(10-12) TiVGeC surface [No. 164] / r2SCAN meta-GGA / workfunction: 3.5 eV
AgCuCdSiTe4 [No. 82] / r²SCAN+rVV10 / magnetic moment per atom: 0.0 Bohr magnetons per atom
(001) TiRe2 surface [No. 139] / r2SCAN meta-GGA / workfunction: 3.3 eV
MnFe2Co3 [No. 123] / GGA-PBEsol / G-modulus: 119 GPa / Young's modulus of elasticity: 301 GPa
CeCoSi3 [No. 107], plane: (0 0 1), along: 1 0 0 / GGA-PBEsol / ideal shear strength: 15.6 GPa / shear strain at maximum shear stress: 25 %
VFeCo4Ga2 [R-3m] / r2SCAN meta-GGA / bulk modulus B_0: 196 GPa
NiPdSi2 [No. 26] / r2SCAN meta-GGA / G-modulus: 77 GPa / Young's modulus of elasticity: 202 GPa
ZrRh3Ge2 [P21/m], double counting: fixed, bands: pbesol, kelvin: 600 / PBEsol+DMFT at 600 K with a fixed double counting / magnetic-ion PDOS normalized to the total DOS at the poorer DMFT gap edge (0 when the gap is absent or determined by a wide band): 0.00 %
ScAsO3 [No. 160] / AFQMC on cohesion (against r²SCAN) / ΔE_coh (AFQMC − DFT): -0.01 eV atom⁻¹
KGa3 [No. 119] / r2SCAN meta-GGA / ρ_calc: 4.34 g/cm³ / decomposition energy (negative if stable): -10 meV/atom / cohesive energy: 2.57 eV atom⁻¹
AgCo(SO4)2 [No. 12], NSP calculation / r²SCAN+rVV10 / ρ_calc: 4.37 g/cm³ / cohesive energy: 4.36 eV atom⁻¹
C15 NaPt2 [No. 227] / r2SCAN meta-GGA / V/N: 18 Å3/atom; vs observed: volume = 17.45 Å³/atom (diffraction)
Ta5Mo6Fe [Immm] / PBEsol+DMFT at 600 K with a fixed double counting, paramagnetic / gap in the paramagnetic DMFT spectral function: 0.0 eV / m*/m_band (DMFT): 1.41 / Sommerfeld parameter γ per f.u. in dynamical mean-field theory (DMFT): 24.8 mJ/(mol K²) / DMFT instantaneous local magnetic moment: 2.118 μ_B / long-time local moment from DMFT: 1.06 μ_B
(110) ordered Mg0.75Zn0.25S surface [No. 31] / r2SCAN meta-GGA / surface energy per unit area: 0.6 J m⁻²
Sr4Sn3O10 [Cmce] / r²SCANh / V/N: 15 Å3/atom
LaZn3Al [I4mm] / r2SCAN meta-GGA / magnetic moment per atom: 0.0 Bohr magnetons per atom
Zn4CoO5 [No. 156] / r²SCAN+U / ρ_calc: 5.61 g/cm³ / decomposition energy (negative if stable): 2 meV/atom
ZnSe2 [P-421m] / r2SCAN meta-GGA / bulk modulus B_0: 19 GPa
trigonal Se [P3121], (02-21) surface / r²SCAN+rVV10 / surface energy per unit area: 0.2 J m⁻²; vs observed: Se (P3121): mean surface energy = 0.291 J/m² (sessile drop)
SrAuAl6 [No. 123] / OFR2 / V/N: 20 Å3/atom
FeRh2Cd [No. 225] / r2SCAN meta-GGA / G-modulus: 69 GPa / Young's modulus of elasticity: 184 GPa
(211) MgGa2S4 surface [No. 82] / r²SCAN+rVV10 / surface energy per unit area: 0.7 J m⁻²
NaGeSbTe3 [No. 156] / HSE06 hybrid DFT / calculated direct band gap: 1.36 eV
Zr2GaN [No. 194] / the RPA on formation and cohesion (on r²SCAN's orbitals) / cohesive energy in the random-phase approximation: 6.07 eV atom⁻¹
NaMn2O4 [No. 62] / HSE06 hybrid DFT / calculated electronic band gap: 2.0 eV
β-Ca2SiO4 [No. 14] / r2SCAN meta-GGA / G-modulus: 56 GPa / Young's modulus of elasticity: 145 GPa; vs observed: Ca2SiO4 (phase not stated): Young's modulus = 140 GPa
zircon-type NbBO4 / r²SCAN, under hydrostatic pressure / bulk modulus B under hydrostatic conditions: 273.3 GPa
ordered Ba0.8Sr0.2O [No. 87] / r2SCAN meta-GGA / V/N: 20 Å3/atom
(10-12) TiPtAl surface [No. 194] / r2SCAN meta-GGA / surface energy per unit area: 1.8 J m⁻²
Ti10Ga3Sb3 [P-62m] / r2SCAN meta-GGA / bulk modulus B_0: 123 GPa
(105) CaNi2As2 surface [No. 139], NSP calculation / r2SCAN meta-GGA / surface energy per unit area: 0.8 J m⁻²
RaCaFe4O7 [Cc] / r²SCAN+U / ρ_calc: 5.38 g/cm³ / decomposition energy (negative if stable): 17 meV/atom